Calculated properties

B27-TiB (+6.75% shear deformation between [001] and [010]) was studied in PBEsol, where its mean distance to the nearest neighbour equals 2.028 Å, its shortest distance from B to its first shell of neighbours equals 1.769 Å and its longest distance from B to its first shell of neighbours equals 1.846 Å.
Within MACE-MPA-0 (machine-learned potential), trigonal RbAu3Se2 (P-3m1, No. 164) is found to have a volume of 32 Å³/atom. In experiments on RbAu3Se2 (P-3m1), the volume is 28.17 Å³/atom (diffraction).